{"compound": "strontium manganese arsenide SrMnAs", "space_group": "P4/nmm", "system": "pressure: 4.5 GPa", "method": "DFT (r2SCAN)", "remark": "doubtful: the cell isn't fully relaxed", "volume [Å³ per atom]": 21.8}
{"compound": "tungsten molybdenum chromium carbide W₂Mo₂CrC₅", "space_group": "Amm2", "method": "DFT (r2SCAN)", "volume [Å³ per atom]": 10.0}
{"compound": "B2 RhAl", "space_group": "Pm-3m", "system": "+1% biaxial strain in the (110) plane", "method": "DFT (LDA)", "density of states within about 0.2 eV of the Fermi level [states/eV per atom]": 0.326, "mean Fermi velocity [10⁵ m/s]": 5.087}
{"compound": "As1 Ga3 Te3", "space_group": "R3m", "system": "pressure: 6 GPa", "method": "DFT-PBEsol", "volume [Å³ per atom]": 21.8}
{"compound": "tin silicide SnSi₄", "space_group": "I4̄m2", "method": "PET-MAD-S 1.6 (machine-learned potential)", "volume [Å³ per atom]": 22.8}
{"compound": "Ge5 Si1 Ti6", "space_group": "C2", "method": "DFT (r2SCAN)", "mean distance from the Ti site to its 7 nearest neighbours [Å]": 2.675}
{"compound": "silver indium tin antimonide Ag₄InSn₂Sb", "space_group": "Pmm2", "method": "AM05", "density of states within about 0.2 eV of the Fermi level [states/eV per atom]": 0.400}
{"compound": "Ag3 Nb1 Se2 Te2", "space_group": "Fmm2", "system": "at the lattice parameters of K₃NbSe₂Te₂", "method": "HISS", "theoretical band gap [eV]": 2.22}
{"compound": "barium scandium lithium telluride BaScLiTe₃", "space_group": "P2₁/m", "method": "hybrid DFT (HSE06)", "mean distance from the Sc site to its 6 nearest neighbours [Å]": 2.962}
{"compound": "NaYO2", "space_group": "I41/amd", "experimental value": "NaYO2 (C2/c): volume 13.62 Å³/atom (diffraction)", "method": "MACE-MPA-0 (machine-learned potential)", "volume [Å³ per atom]": 14.1}
{"compound": "Hg5 S3 Se2", "space_group": "Cm", "system": "uniaxial strain ∥ [010]: +1.6%", "method": "PET-OMAD-S (machine-learned potential)", "volume [Å³ per atom]": 26.8}
{"compound": "EuIn₂ intermetallic", "space_group": "Imma", "method": "DFT (r2SCAN)", "remark": "doubtful: it includes the strain energy of another functional's geometry", "energy of formation [eV per atom]": -0.61}
{"compound": "lanthanum platinum oxide La₄PtO₈", "space_group": "Cmmm", "system": "pressure: 3 GPa", "method": "DFT-PBEsol", "volume [Å³ per atom]": 13.8}
{"compound": "In2Ga2GeO8", "space_group": "C2/m", "system": "-3% biaxial strain in the (001) plane", "method": "DFT (r2SCAN)", "mean electron mass [electron masses]": 0.27}
{"compound": "Y₄Ag₃Zn intermetallic", "space_group": "P4/mmm", "system": "ε_biax = +2% in the (001) plane", "method": "DFT (LDA)", "density of states within about 0.2 eV of the Fermi level [states/eV per atom]": 0.734}
{"compound": "lead tin sulfide Pb₃SnS₄", "space_group": "C2/c", "system": "uniaxial strain ∥ [001]: -1.5%", "method": "PET-OMat-S (machine-learned potential)", "volume [Å³ per atom]": 26.4}
{"compound": "VTaNbN3", "space_group": "P3m1", "method": "PET-OMat-S (machine-learned potential)", "elastic constant C44 [GPa]": 156.1, "Poisson's ratio (Hill average)": 0.345, "longitudinal speed of sound in a polycrystal [km/s]": 6.426, "transverse speed of sound in a polycrystal [km/s]": 3.122, "elastic Debye temperature [K]": 480.8}
{"compound": "magnesium cadmium telluride MgCd₂Te₃", "space_group": "C2", "system": "+1.5% shear deformation between [100] and [010]", "method": "DFT (r2SCAN)", "mean electron mass [electron masses]": 0.11}
{"compound": "TaNi₄ intermetallic", "space_group": "I4/m", "method": "MACE-MPA-0 (machine-learned potential)", "lowest optical phonon at the zone centre (negative if imaginary) [cm⁻¹]": 131.6}
{"compound": "Pb4 S1 Se4 Sr1", "space_group": "Immm", "system": "-3% biaxial strain parallel to (100), zero out-of-plane strain", "method": "DFT (r2SCAN)", "energy relative to the unstrained cell [meV/atom]": 22.06, "mean in-plane stress, positive in tension [GPa]": -4.259}
{"compound": "hexagonal molybdenum phosphide", "system": "+2.4% shear deformation between [112̄0] and [0001]", "method": "DFT-PBEsol", "density of states within about 0.2 eV of the Fermi level [states/eV per atom]": 0.386, "mean Fermi velocity [10⁵ m/s]": 6.261, "energy relative to the unstrained cell [meV/atom]": 4.716, "shear stress [GPa]": 4.443}
{"compound": "Cd3 Hg1 S1 Se3", "space_group": "P3m1", "method": "HLE17", "mean electron mass [electron masses]": 0.13}
{"compound": "Mg₅Ag₆In intermetallic", "space_group": "Immm", "method": "PET-MAD-S 1.6 (machine-learned potential)", "remark": "without LO-TO splitting", "top optical phonon [cm⁻¹]": 245}
{"compound": "FeIr₂Al₄ intermetallic", "space_group": "I4/mmm", "method": "r²SCAN-L", "volume [Å³ per atom]": 14.4}
{"compound": "Sr₄PdCuZn₂ intermetallic", "space_group": "P6̄m2", "method": "r²SCAN+D3(BJ)", "energy of formation [eV per atom]": -0.27}
{"compound": "TaCuAl intermetallic", "space_group": "Imma", "method": "DFT-PBEsol", "remark": "without LO-TO splitting", "top optical phonon [cm⁻¹]": 515}
{"compound": "Al1 As3 Ga5 P3", "space_group": "P3m1", "method": "r²SCAN-L", "mean electron mass [electron masses]": 0.12}
{"compound": "C26H20N2O4Te4", "space_group": "C2/c", "method": "r²SCAN+D3(BJ)", "hole mass (harmonic mean over directions) [m_e]": 6.030}
{"compound": "SrGa₆ intermetallic", "space_group": "P4/mmm", "method": "hybrid DFT (HSE06)", "remark": "doubtful: it includes the strain energy of another functional's geometry", "energy of formation [eV per atom]": -0.28}
{"compound": "ZrCoGa₂ intermetallic", "space_group": "Cmcm", "method": "hybrid DFT (HSE06)", "theoretical band gap [eV]": 0.00}
{"compound": "rubidium magnesium antimonide RbMg₄Sb₃", "space_group": "P4/mmm", "system": "uniaxial strain ∥ [001]: +0.5%", "method": "AM05", "volume [Å³ per atom]": 31.2}
{"compound": "plutonium sesquioxide", "space_group": "P3̄m1", "system": "uniaxial strain ∥ [112̄0]: +1.2%", "experimental value": "unstrained Pu2O3 (P-3m1): ordered moment 0.6 μB (powder, for Pu, neutron diffraction below the Neel temperature of 19 K)", "method": "DFT-PBEsol", "largest spin moment on one atom [μB]": 4.183, "energy relative to the unstrained cell [meV/atom]": 0.700, "uniaxial stress, positive in tension [GPa]": 1.351}